Computed values

Within r2SCAN on HSE06 geometries, the Au interstitial (Au_i) in 4H-carborundum (4H polytype, charge 0, spin 1/2, about C1 symmetry, nucleus: Si with 4 C at 1.85 to 1.91 Å and 1 Si at 2.45 Å, 2.45 Å from the atom with the most spin) (remark: this charge is never the stable one; the isotropic part lacks core polarization) is found to have an isotropic ²⁹Si hyperfine coupling a of -20.4 MHz and an axial ²⁹Si hyperfine coupling b (A∥ = a + 2b) of 0.02 MHz.

An O atom (neighbours Ga at 1.83 Å (which has 4 O), Zn at 1.98 Å (5 O), Zn at 2.02 Å (4 O), In at 2.24 Å (6 O); 2.24 Å from the defect) at an O vacancy (charge +2; the missing O was bonded to 2 Ga and 2 Zn; nearest metals Ga at 2.1 Å, Zn at 2.2 Å, Zn at 2.3 Å, Ga at 2.4 Å and In at 3.4 Å) in amorphous InGaZnO4 (cooled at 3 K/ps) was studied in r2SCAN ΔSCF (remark: not checked against measurements; a learned potential made the glass; without the cell's charged background, about 0.2 eV higher per unit of positive charge), where its core-level O 1s binding-energy shift (relative to its element's mean in the defect-free film) equals 0.01 eV.

Within PBEsol ΔSCF on r2SCAN+rVV10 geometries, a surface Ti atom (bonded to 8 Si, and to Cl of the adsorbate; 0.1 Å above the adsorbate-free surface's top heavy atom; one of 2 alike) beside reacted MoCl5 (split into Cl3Mo (on Si and Ti) and 2 × Cl (on Ti)) on bare C54-TiSi2(001) (coverage 0.64 per nm²) (remark: its lab check passed, but had no case like this; the thin slab distorts; the surface is metastable, as it has a lower form; may be in another magnetic state; its calibration, in a metal, may not carry over; other products may be lower) is found to have a core-level Ti 2p3/2 binding energy (from the Fermi level, calibrated to one measured line) of 454.15 eV.

F interstitial at the coincidence-site-lattice interface between tetragonal MoSi2(110) and N-terminated TiN(111) (one solute atom per 0.71 nm², with TiN strained 0.9% and 0.6% to fit a 4:9 surface-cell match at 0.1° rotation) was studied in DFT-r2SCAN (remark: this method missed its lab check; an idealized interface, with no sites tried inside the TiN; the fracture surfaces are metastable), where its Rice-Wang change in the work of separation per solute atom (negative if embrittling) (solute on the MoSi2 fracture surface) equals -2.08 eV and its change in the work of separation per area (solute on the MoSi2 fracture surface) equals -0.47 J/m².

Within r2SCAN+rVV10//rev-vdW-DF2, the reaction RuCp2* → Ru(cyclo[CCHCHCHCH])(Cp)* + H* on Al/Ru-terminated RuAl(110) (remark: the same calculation in rev-vdW-DF2 missed its lab check; the slab's lower magnetic state isn't used) is found to have an activation barrier from the adsorbed reactant of 0.23 eV and an energy of the transition state relative to the gas-phase reactant of -0.78 eV.

Within r2SCAN + T-matrix, a Si-on-N substitution (Si_N) in aluminium nitride (AlN) (charge state -1) (remark: not checked against measurements; the defect's scattering is probably a little low; a charged defect's resonance can depend on the cell's size; the change in the bonds probably reaches beyond the atoms calculated) is found to have a lowest resonant phonon-scattering frequency (sharp or broad, from the scattering phase shifts) of 5.0 THz.

Within DFT-HSE06, Zn_Al defect near the interface between amorphous Al2O3 and the amorphous In3GaZn2O8 beneath it (5.2 Å deep in the a-Al2O3 layer measured from interface 1, bonded to 5 O) (remark: one site in one model; the glass itself may hold the carrier; this method missed its lab check) is found to have a transition level above valence band of amorphous In3GaZn2O8 (0/-1) of 0.76 eV, a transition level below conduction band of amorphous In3GaZn2O8 (0/-1) of 1.50 eV, a transition level above valence band of amorphous Al2O3 (0/-1) of 0.85 eV and a transition level below conduction band of amorphous Al2O3 (0/-1) of 4.59 eV.

the aqueous cleavage of the Si-Cl bond of Si(SiH3)3-Cl (a cluster model of silicon after a halogen's etch) by acid hydrolysis with H3O⁺ (1 further explicit water, etchant at 1 mol/L, direct path with no adduct) was studied in B3LYP-D4/C-PCM (remark: this method missed its lab check; rough, as its top isn't a saddle; with so few waters the barrier may be far off), where its Gibbs energy rise at 25 °C (between the two points that set ωB97M-V's barrier) equals 119.7 kJ/mol.

Within LAK on r2SCAN geometries, an O atom (bonded to 2 In, 1 Ga and 1 Zn; 3.97 Å from the defect) at interstitial H (charge -1; as a hydroxyl; nearest metals Zn at 2.4 Å, In at 2.7 Å, In at 2.8 Å, In at 2.8 Å and Ga at 3.4 Å) in amorphous In-Ga-Zn-O (In:Ga:Zn = 4:2:3) (remark: such values missed their lab check; a learned potential made the glass; it may ionize in a larger cell; metals trap two of the electrons, and in HSE06 such forms are almost never as stable as charge +1; includes a lasting rearrangement of the glass) is found to have a quadrupole coupling C_Q of ¹⁷O of -3.06 MHz.

Within RPBE, C2H4 adsorbed on bare Al(111) (coverage 0.91 per nm², intact) is found to have a shortest bond from adsorbate C to surface Al of 2.07 Å.

SiH2Cl adsorbed on Si-terminated Mo3Si(110) precovered with 3.7 PF3 per nm² (1.35 nm² cell) was studied in rev-vdW-DF2 (remark: this method missed its lab check on clean surfaces), where its formation energy (against SiH4(g), HCl(g) and H2(g)) equals -1.60 eV and its change in adsorption energy from the clean surface (positive if weaker) equals 0.39 eV.

Within r2SCAN+rVV10 on r2SCAN geometries, the recoil ejection of CuH from the surface of (110)-oriented copper with 1.4 × 10¹⁴ hydrogen atoms/cm² added to its bare surface (kick along the outward normal to the group CuH as a whole with ligands that it shared with its neighbours, which has 7 Cu-Cu and 2 H-Cu bonds to the surface and whose Cu lies 0.51 Å below the highest atom, 0.72 nm² cell at 0 K) (remark: the same calculation in r2SCAN missed its lab check on differences between elements' cohesive energies) is found to have a frozen-atom removal energy (to take neutral CuH far away with every atom frozen) of 4.57 eV.

A Re-on-Hf substitution (Re_Hf) in ordered Hf0.5Zr0.5O2 [P21] (chemically ordered alloy) was studied in r2SCAN with HSE06 band edges (remark: spin-orbit coupling matters here, and is left out; less sure for a partly filled d or f shell; an unsure finite-size correction; the host's gap may be too narrow), where its transition level above valence band (-3/-5) equals 4.99 eV and its transition level below conduction band (-3/-5) equals 0.72 eV.

Within LAK on r2SCAN geometries, an In atom (bonded to 5 O at 2.04 to 2.54 Å) in amorphous In-Ga-Zn-O (In:Ga:Zn = 4:1:1) (undefected host, quenched structure no. 7) (remark: such values missed their lab check, which had only other elements; a learned potential made the glass) is found to have a quadrupole coupling C_Q of ¹¹⁵In of 171 MHz.

Within r2SCAN on r2SCAN+rVV10 geometries, a C atom (bonded to 2 F and C) of intact adsorbed hexafluorobutadiene on bare (001) surface of monoclinic HfO2 (adsorbed at a surface density of 0.95 × 10¹⁴ per cm²) (remark: the surface is metastable, as it has a lower form; at best metastable, as a reacted form is lower; a bond of the surface opens) is found to have a Bader charge of C (ground state) of 1.15 e, a Bader charge of C (with the core hole, counting its charge) of 0.31 e and an adsorbate's gain of Bader electrons with the core hole (which overstates the charge transfer) of 0.21.

the reaction Al(CH3CH(CH2)CH3)(acac)* → Al(acac)* + CH3CH(CH2)CH3* on Al/Cu-terminated θ-CuAl2(101) (acac: acetylacetonate) was studied in rev-vdW-DF2, where its Al-C distance in the transition state (breaking bond) equals 2.46 Å, its magnitude of the transition state's imaginary frequency (rigid slab) equals 88 cm-1, its net Bader charge on the adsorbate in the transition state equals -0.97 e and its zero-point correction to the forward barrier equals -0.04 eV.

Interstitial Cl (Cl_i) diffusion in hexagonal zirconium boride (ZrB2) [P6/mmm] (∥ [001] (fastest axis), P_Cl2 = 1 bar, hypothetical dilute solid solution with no compound formed) was studied in PBEsol + harmonic transition-state theory on rescaled r2SCAN geometries and vibrations (remark: not checked against measurements), where its log10 of the permeability in atoms/(m s) (100 °C) equals -141.7, its log10 of the permeability in atoms/(m s) (400 °C) equals -70.6 and its log10 of the permeability in atoms/(m s) (800 °C) equals -37.7.

Within rev-vdW-DF2, the reaction HCOOH* → HCO* + OH* on Ru(0001) precovered with 5.9 O per nm² (1.02 nm² cell) (remark: this method missed its lab check on clean surfaces' barriers; the barrier may be too high, as the path starts above the reactants' lowest state) is found to have an activation barrier from the adsorbed reactant of 0.84 eV, a reverse activation barrier from the separately adsorbed products of 0.77 eV and an energy of the transition state less that on the clean surface, both relative to the gas of 0.42 eV.

Within r2SCAN+rVV10//rev-vdW-DF2, HCO on Rh(211) precovered with C5HF6O2 (hfac) at 1.7 per nm² (1.78 nm² cell, hfac: hexafluoroacetylacetonate) (remark: the same calculation in rev-vdW-DF2 missed its lab check on clean surfaces; the layer has a lower arrangement that the search missed; the search may have missed a lower arrangement of the layer; the slab's lower magnetic state isn't used; the clean surface's cell may differ in width) is found to have a change in adsorption energy from the clean surface (positive if weaker) of 0.12 eV.

Si(OH)2F–OSiH3 + H2O (aqueous Si–O cleavage, SiO2 cluster model) (in neat water with 2 additional explicit waters, associative route) was studied in ωB97M-V/SMD//B3LYP-D4 (remark: this method missed its lab check), where its electronic energy of the reactant complex relative to the separated reactants equals -47.5 kJ/mol, its electronic energy of the first transition state relative to the separated reactants (Si-O forms) equals -23.0 kJ/mol, its electronic energy of the first intermediate relative to the separated reactants (adduct) equals -30.8 kJ/mol, its electronic energy of the second transition state relative to the separated reactants (H transfer) equals -5.5 kJ/mol, its electronic energy of the second intermediate relative to the separated reactants (adduct) equals -7.0 kJ/mol and its electronic energy of the third transition state relative to the separated reactants (H transfer) equals -7.4 kJ/mol.

Within rev-vdW-DF2, out-diffusion of N toward the ferromagnetic Co(0001) surface (weakest-bound of 5 N adatoms per supercell (10.5 atoms/nm²), from its preferred site 2.15 to 4.3 Å below the surface to its preferred subsurface site in the top 2.15 Å, others still adsorbed) (remark: not checked against measurements) is found to have an overall barrier (without zero-point energy) of 1.29 eV, a zero-point correction to the barrier of -0.02 eV and a rate prefactor (300 °C) of 7.5e+12 s⁻¹.

Within DD-r2SCAN, As on C's site next to interstitial C in C [Fd-3m] (in its lowest form at each charge) (remark: the spin is unsure) is found to have a transition level above valence band (+1/0) of 1.54 eV, a pressure coefficient of the transition level's height above the valence band (+1/0) of -2 meV/GPa and a pressure coefficient of the transition level's depth below the conduction band (+1/0) of 8 meV/GPa.

Within harmonic transition-state theory on rev-vdW-DF2, the reaction Si3H8* → SiH3SiHSiH3* + H* on Si-terminated NbSi2(10-12) precovered with 5.2 I per nm² (1.53 nm² cell) (remark: this method missed its lab check on clean surfaces' barriers; an adsorbed state may be short-lived; the layer rearranges into a higher form than its reference, and a lower one may exist) is found to have a log10 of the forward rate constant in s⁻¹ (200 °C) of 7.5, a log10 of the forward rate constant in s⁻¹ (300 °C) of 8.2 and a log10 of the forward rate constant in s⁻¹ (400 °C) of 8.6.

HCOOH adsorbed at the fluorinated (-111) face of monoclinic ZrO2, 18.0 F per square nanometre (undissociated, 0.75 molecules/nm²) was studied in r2SCAN+rVV10 (remark: the surface is metastable, as it has a lower form; a bond of the surface opens), where its net Bader charge on the adsorbate equals 0.08 e and its vacuum level shift on adsorption equals -0.50 eV.

An O atom (in O3; bonded to 2 O) of reacted O3 (turned into CH3O3 (with CH3 from the slab, on Si)) on amorphous SiO2 surface with OSiMe3 and OH densities of 2.1 and 2.1 nm⁻², respectively (adsorbed at a surface density of 0.69 × 10¹⁴ per cm²) was studied in r2SCAN ΔSCF on r2SCAN+rVV10 geometries (remark: not checked against measurements; one small patch, and a learned potential made the glass; the surface is metastable, as it has a lower form; other products may be lower), where its initial-state part of the O 1s shift (relative to O bonded to 2 O in gaseous O3) equals -5.40 eV.

the aqueous cleavage of the Si-N bond of Si(OSiH3)3-NHSiH3 (a cluster model of silicon oxynitride) by HF with HCl (3 further explicit waters, etchant at 1 mol/L, its parts already together, associative path) was studied in r2SCAN-D4/SMD//B3LYP-D4 (remark: this method missed its lab check; the change with temperature is unreliable; ωB97M-V's Si-N barriers are far below those from measured etch rates), where its log10 of the Eyring rate per bond in s⁻¹ (80 °C, 1 mol/L of preassociated etchant) equals 5.4.

gaseous TiCl3(OSiMe3) (name: trichloro(trimethylsiloxo)titanium) was studied in binary-encounter-Bethe (BEB) theory on G0W0 levels//ωB97X-D3(BJ) (remark: not checked against measurements), where its total electron-impact ionization cross section at 12 eV equals 0.250 Å², its total electron-impact ionization cross section at 15 eV equals 3.19 Å², its total electron-impact ionization cross section at 20 eV equals 9.88 Å², its total electron-impact ionization cross section at 30 eV equals 18.9 Å², its total electron-impact ionization cross section at 50 eV equals 26.0 Å² and its total electron-impact ionization cross section at 70 eV equals 27.4 Å².

BAs [F-43m] (under a constant hydrostatic pressure of 8 GPa) was studied in DFT-PBEsol, where its lattice constant a equals 4.686 Å. When BAs (zinc blende, F-43m) at ambient pressure is measured, a = 4.778 Å.

A Ga atom (bonded to 4 O; 2.62 Å from the defect) at interstitial H (charge +1; as a hydroxyl; nearest metals Ga at 2.5 Å, Ga at 2.6 Å, Ga at 2.6 Å, Zn at 2.7 Å and In at 2.8 Å) in amorphous In-Ga-Zn oxide (In:Ga:Zn = 2:3:1) was studied in HSE06 on r2SCAN geometries (remark: such values missed their lab check; a learned potential made the glass), where its quadrupole coupling C_Q of ⁷¹Ga equals -14.3 MHz.

an added K atom in a-NbN (optimized from starting points in the largest free-volume pockets, avg. over sites) was studied in RPBE on r2SCAN geometries (remark: not checked against measurements; a learned potential made the glass; the glass settled further at some sites), where its solution energy (against bulk K) equals 2.68 eV.

Within PW6B95-D3(BJ)//ωB97X-D3(BJ), the reaction WOF4 + HN(CH3)2 → WO(N(CH3)2)F3 + HF in the gas phase (remark: the same calculation in ωB97M-V missed its lab check on activation energies) is found to have an activation enthalpy at 298 K (from separated reactants, singlet path) of 21.6 kJ/mol.

Within rev-vdW-DF2, CH3 adsorbed on Mo(110) precovered with 6.2 I per nm² (1.12 nm² cell) (remark: this method missed its lab check on clean surfaces) is found to have an adsorption energy (negative if bound) of -2.00 eV and a change in adsorption energy from the clean surface (positive if weaker) of 0.69 eV.